Compound  Space group  Case  Method  Mean atomic volume [A^3/atom]  experiment
TiSe2  R-3m  -  LDA  20.7  TiSe2 (P-3m1): volume = 21.60 Å³/atom (diffraction)
tetragonal ordered HfFeIrIn0.5Ga0.5  P-4m2  -  r²SCAN  15.2  -
monoclinic C14H24Si2  C2/m  -  rVV10  9.5  volume = 10.27 Å³/atom (173 K, diffraction)
Nb4Mo8IrRh3  Cm  +3% biaxial strain in the (001) plane  r²SCAN  16.5  -
tetragonal GaBi  I4/m  under an applied pressure of 2 GPa  r²SCAN  25.1  -
cubic Bi12HfO20  I23  biaxial ε_∥ = +1.2%, (001) plane  r²SCAN  16.7  -
tetragonal MgSn3O4  P4mm  -  r²SCAN+rVV10  17.3  -
orthorhombic CSi3  Pmmn  -  r²SCAN  14.8  -